{"formula": "HfLi2AgAuHg", "sg": "Pm", "case": "1 + 1 superlattice", "xc": "r2SCAN+SOC", "remark": "doubtful: it includes the strain energy of another functional's geometry", "formation enthalpy [eV per atom]": -0.20}
{"formula": "Y2RuZnB", "sg": "P4/mmm, tetragonal", "xc": "PBEsol", "formation enthalpy [eV per atom]": -0.25}
{"formula": "IrSeF", "sg": "P3m1, trigonal", "xc": "PET-MAD-S 1.6+D3(BJ) (machine-learned potential)", "formation enthalpy [eV per atom]": -0.79}
{"formula": "Cr2Co", "sg": "Fd-3m, cubic", "xc": "PET-OMat-S (machine-learned potential)", "formation enthalpy [eV per atom]": 0.28}
{"formula": "Sr2Cu2AlGaN2", "sg": "P4mm, tetragonal", "case": "1 + 1 superlattice", "xc": "PBEsol+D3(BJ)-ATM", "formation enthalpy [eV per atom]": -0.53}
{"formula": "Ir2In3", "sg": "P-3m1, trigonal", "xc": "OFR2", "remark": "doubtful: it includes the strain energy of another functional's geometry", "formation enthalpy [eV per atom]": -0.20}
{"formula": "LiAu2", "sg": "Fd-3m, cubic", "xc": "r²SCAN", "formation enthalpy [eV per atom]": -0.35}
{"formula": "CsSrSb", "sg": "P4/nmm", "xc": "WC", "remark": "doubtful: it includes the strain energy of another functional's geometry", "formation enthalpy [eV per atom]": -0.81}
{"formula": "MnSnNi6", "sg": "P4/mmm, tetragonal", "case": "2 + 2 superlattice", "xc": "MACE-MPA-0 (machine-learned potential)", "formation enthalpy [eV per atom]": -0.15}
{"formula": "TiCo2AsP", "sg": "P3m1", "case": "3 + 3 superlattice", "xc": "SevenNet-l3i5 (machine-learned potential)", "formation enthalpy [eV per atom]": -0.67}
{"formula": "Hf2Sc4CuAu", "sg": "Pmmm, orthorhombic", "case": "1 + 1 superlattice", "xc": "BEEF-vdW", "formation enthalpy [eV per atom]": -0.23}
{"formula": "PdSn4", "sg": "Ccce", "xc": "PBEsol", "formation enthalpy [eV per atom]": -0.30, "measured": "formation enthalpy = -135 kJ/mol"}
{"formula": "Ga2Bi2SeS", "sg": "Cm", "case": "1 + 1 superlattice", "xc": "rSCAN", "remark": "doubtful: it includes the strain energy of another functional's geometry", "formation enthalpy [eV per atom]": -0.40}
{"formula": "TaWRh4Ni2", "sg": "Amm2, orthorhombic", "case": "1 + 1 superlattice", "xc": "AM05", "remark": "doubtful: it includes the strain energy of another functional's geometry", "formation enthalpy [eV per atom]": -0.37}
{"formula": "NbZn2Tl", "sg": "P4/mmm, tetragonal", "xc": "r²SCAN", "formation enthalpy [eV per atom]": 0.07}
{"formula": "YNiCuZn", "sg": "R3m, rhombohedral", "xc": "RPA@r2SCAN", "formation enthalpy [eV per atom]": -0.31}
{"formula": "Ti2Fe2Ir2AlGa", "sg": "P-4m2, tetragonal", "case": "1 + 1 superlattice", "xc": "HSE06", "formation enthalpy [eV per atom]": -0.71}
{"formula": "LaPdGe2", "sg": "Cmcm, orthorhombic", "xc": "PBEsol", "formation enthalpy [eV per atom]": -0.89}
{"formula": "B27-titanium monoboride", "xc": "PBEsol", "formation enthalpy [eV per atom]": -0.89, "measured": "formation enthalpy = -0.8229 eV/atom (literature value)"}
{"formula": "yttrium platinum borocarbide", "sg": "I4/mmm, tetragonal", "xc": "MACE-MPA-0 (machine-learned potential)", "formation enthalpy [eV per atom]": -0.61}
{"formula": "CoIr2Si2", "sg": "P-3m1, trigonal", "xc": "AM05", "formation enthalpy [eV per atom]": -0.65}
{"formula": "NiPtGe4", "sg": "P2/m, monoclinic", "case": "1 + 1 superlattice", "xc": "PBEsol", "formation enthalpy [eV per atom]": -0.29}
{"formula": "Ti3Pb", "sg": "Pm-3n, cubic", "xc": "r²SCAN", "remark": "doubtful: the cells may be in different spin or electronic states, so their differences needn't come from the stated change", "formation enthalpy [eV per atom]": -0.17}
{"formula": "TiWMn", "sg": "I4mm, tetragonal", "xc": "PET-OMat-S (machine-learned potential)", "formation enthalpy [eV per atom]": -0.17}